First-principles data

HSE06 gives TiPdGe (P-62m) (+1% [11-20] uniaxial strain) a mean atomic volume of 15.5 Å³/atom. In experiments on unstrained TiPdGe (P-62m), the volume is 15.52 Å³/atom (293 K, diffraction).
optPBE-vdW predicts that SnSi4Ge2C (Pm) has a mean atomic volume of 20.2 Å³/atom.
PBEsol gives Na2SrOsO6 (Fm-3m) a mean atomic volume of 15.3 Å³/atom.
r2SCAN predicts that CsGaTe2 (P42/m) has a mean atomic volume of 55.5 Å³/atom. In experiments on CsGaTe2 (C2/c), the volume is 38.40 Å³/atom (diffraction).
GAM predicts that Mo2Al (P-3m1) has a mean atomic volume of 15.3 Å³/atom.
r²SCAN+rVV10 predicts that CrPt2Ni (P4/mmm) has a mean atomic volume of 13.5 Å³/atom.
LAK predicts that RbAuSe (Cmcm) has a mean atomic volume of 34.2 Å³/atom. Measurements on it find a volume of 31.76 Å³/atom (diffraction).
r²SCAN+D3(BJ) predicts that AuH4WNS4 (I-4) has a mean atomic volume of 16.3 Å³/atom.
HSE06 gives W3Ge4 (I4/mmm) a mean atomic volume of 15.0 Å³/atom.
PBEsol predicts that ordered Cs0.5Rb1.5TlAgTe2 (Pm) has a mean atomic volume of 37.4 Å³/atom.
rigid-ion Morse (force field) predicts that ordered SrZr0.5Ti0.5O3 (C2/m) ((001) in-plane biaxial strain of -1.6%) has a mean atomic volume of 12.8 Å³/atom.
PET-OMAD-S (machine-learned potential) gives Ge3HfO8 (P2/m) a mean atomic volume of 10.1 Å³/atom.